DFT results

Compound  Symmetry  Case  Functional  Remark  Result  expt.
V6O13  C2/m, no. 12  -  HSE06  -  energy of formation -2.48 eV/atom  formation enthalpy = -1062 kcal/mol (298 K)
rutile PbO2  -  -  revPBE+D3  -  lattice constant a 5.031 Å; lattice constant c 3.444 Å  a = 4.957, c = 3.387 Å (diffraction)
HoVO4  I41/amd  -  r²SCAN+rVV10  -  elastic constant C33 340 GPa; elastic constant C44 51.1 GPa; elastic constant C66 18.6 GPa  C33 = 310.5 GPa, C44 = 48.5 GPa, C66 = 16.1 GPa
AlTa4C3 MAX phase  -  -  PBE0  -  lattice constant a 3.120 Å; lattice constant c 24.090 Å  a = 3.11, c = 24.12 Å (α (413 MAX phase))
tetragonal spinel NbZnLiO4  -  -  B3LYP  -  volume 11.3 Å³/atom  volume = 11.07 Å³/atom (293 K, diffraction)
FeSi2  Cmce  -  LDA  -  spin moment of Fe 0.00 μB  -
magnesite (MgCO3)  R-3c  -  BEEF-vdW  -  lattice constant a 4.700 Å; lattice constant c 15.315 Å  a = 4.633, c = 15.016 Å (magnesite)
CsScSe2O6  Pnma, no. 62  at the r²SCAN equilibrium geometry  LC-ωPBE  -  calculated band gap 11.38 eV  optical gap = 5.2 eV (298 K, UV-vis diffuse reflectance)
tetragonal AuCsCl3 perovskite  I4/mmm, no. 139  r2SCAN+rVV10 optimized structure  G0W0 from r²SCAN, plus r²SCAN's shift by spin-orbit coupling  -  calculated least direct gap 1.15 eV  -
rock-salt CdO  -  -  PET-OMat (a learned potential that was trained on PBE), at its own relaxed structure and not DFT's  -  energy of formation -1.01 eV/atom  formation enthalpy = -258.2 kJ/mol, or -1.338 eV/atom (monteponite)
AuBe5-type Ni5Zr  F-43m, no. 216  -  r²SCAN+rVV10  -  cohesive energy 5.39 eV per atom  -
WK2O4  C2/m, no. 12  -  BLYP  -  volume 20.0 Å³/atom  volume = 18.36 Å³/atom (diffraction)
hcp Tc  P63/mmc, no. 194  -  HSE06  -  elastic constant C33 624 GPa; elastic constant C44 96.9 GPa; elastic constant C66 142 GPa  -
spinel Cr2ZnO4  -  -  revPBE+D3  without LO-TO splitting  top optical phonon 665 cm-1  highest zone-centre phonon = 688 cm⁻¹ (cubic spinel, single crystal, 300 K, Raman scattering)
K3SmGa3B12S12I  P6322  on the r2SCAN structure  HISS  4f levels left out  calculated least direct gap 3.89 eV  optical gap = 2.35 eV (diffuse reflectance)
Ba2RbP5O15  Pc, no. 7  -  optB88-vdW  -  lattice constant a 8.702 Å; lattice constant b 7.320 Å; lattice constant c 13.880 Å; cell angle β 128.39 degrees  -
ferroelectric NaNO2  -  -  HSE06+D3  without LO-TO splitting  top optical phonon 1436 cm-1  highest zone-centre phonon = 1320 cm⁻¹ (ferroelectric, 298 K, A1 internal mode nu1, only TO modes listed)
fayalite (Fe2SiO4)  -  -  revPBE  -  spin moment of Fe 3.36 μB  ordered moment = 4.4 μB (single crystal, for Fe, single-crystal neutron diffraction)
zinc-blende InP  F-43m  -  optB86b-vdW  -  bulk modulus 63 GPa  bulk modulus = 71.1 GPa
Nb5Ge3  I4/mcm  -  rev-vdW-DF2  -  net moment 0.00 μB/atom  -
LaIr3  R-3m  -  revTPSS  -  volume 18.1 Å³/atom  -
Hg3Cs2S4  Ibam, no. 72  r2SCAN+rVV10 optimized structure  B3LYP  -  calculated band gap 3.22 eV  band gap = 2.8 eV
Zr5Ge3  P63/mcm, no. 193  -  PET-OMATPES (a learned potential that was trained on r²SCAN), at its own relaxed structure and not DFT's  -  volume 19.8 Å³/atom  -
Rb3Sb2Br9  P-3m1  -  PBE+D3  -  energy of formation -1.16 eV/atom  -
FeK2Ge3Se8  P21, no. 4  -  r²SCAN  -  energy of formation -0.66 eV/atom  -
orthorhombic GeS  Pnma, no. 62  -  revTPSS  -  energy of formation -0.29 eV/atom  formation enthalpy = -69 kJ/mol (orthorhombic)
NiO  Fm-3m  -  HSE06  without LO-TO splitting  top optical phonon 381 cm-1  highest zone-centre phonon = 399 cm⁻¹ (at room temperature, by infrared reflectivity, on a single crystal)
ZrCuRbSe3  Cmcm, no. 63  -  r²SCAN+rVV10  -  cohesive energy 4.50 eV per atom  -
rock-salt SmTe  Fm-3m  4f electrons in the valence  PBE0  -  elastic constant C33 85.4 GPa; elastic constant C44 16.1 GPa; elastic constant C66 16.1 GPa  -
YNi2B2C  I4/mmm  -  HSEsol  -  energy of formation -0.54 eV/atom  -
hcp Tb  -  -  r²SCAN0  perhaps far from converged in the k-mesh  elastic constant C33 96.3 GPa; elastic constant C44 31.5 GPa; elastic constant C66 32.3 GPa  C33 = 72.25 GPa (α, hcp, single crystal, 300 K, adiabatic), C44 = 21.75 GPa (α, close-packed hexagonal, single crystal, 300 K)
cubic Fe3O4  -  -  revPBE  -  bulk modulus 159 GPa  bulk modulus = 183 GPa (magnetite (spinel), 298 K, isothermal, K' fixed at 4.0, X-ray diffraction)